When t-tellurium is calculated with SevenNet-l3i5+D3(BJ) (machine-learned potential), the average volume per atom is 32.1 Å3/atom. When it is measured, the volume is 34.00 Å³/atom (diffraction). When Pt substituting for Au in PdAu (space group R-3m) (under +0.8% of biaxial strain in the (0001) plane ({111} on the underlying cubic axes), 1 in 16) is calculated with revPBE (remark: doubtful), the N(E) within ~0.4 eV of EF is 0.701 states/eV per atom. We ran DFT (PBEsol) on an As dopant on a Ge site (AsGe) (site 4 of 7) in ordered Sn₀.₁Ge₀.₇Si₀.₂ (space group Cm) (1/21 substitution) and found that its energy of substitution is 0.56 eV. When neutral antisite Ga on the Se sublattice (GaSe) (site 1 of 2) in γ-gallium(II) selenide (supercell of 28 atoms) is calculated with PBE+D3(BJ), the avg. 1NN radial relaxation around the defect (+ outward, − inward) is 0.112 Å and the greatest distance moved by any host atom is 0.164 Å. When a WC-type niobium mononitride(112̄0) slab (space group P6̄m2) (5.9 Å slab) is calculated with DFT (PBE), the N(E) within ~0.2 eV of EF is 0.597 states/eV per atom. When CuAlTe2 (space group I-42d) is calculated with DFT (PBEsol), the E_form is -0.29 eV atom⁻¹. We ran AM05 on a Ti₂Pt₂GeSi(112̄0) slab (space group R3m) (8.3 Å slab) and found that its ionization potential (IP) is 3.85 eV. When a BeMgO₂(112̄0) slab (space group P3m1) (9.1 Å slab) is calculated with DFT (PBEsol), the ionization potential (IP) is 5.43 eV. We ran optB88-vdW on an In₂GaP₃(112̄0) slab (space group P3m1) (6.1 Å slab) and found that its ionization potential (IP) is 5.29 eV. When ScHf₃ (space group P6₃/mmc) is calculated with MACE-MPA-0 (machine-learned potential), the average volume per atom is 22.5 Å3/atom. When the (112̄0) facet of strontium subnitride (Sr₂N) (space group R3̄m) (5.7 Å slab) is calculated with r2SCAN+D3(BJ), the WF is 2.25 eV. When Hf₂O₂STe (space group P2₁) is calculated with DFT (r2SCAN) (remark: doubtful: it includes the strain energy of another functional's geometry), the E_form is -2.48 eV atom⁻¹.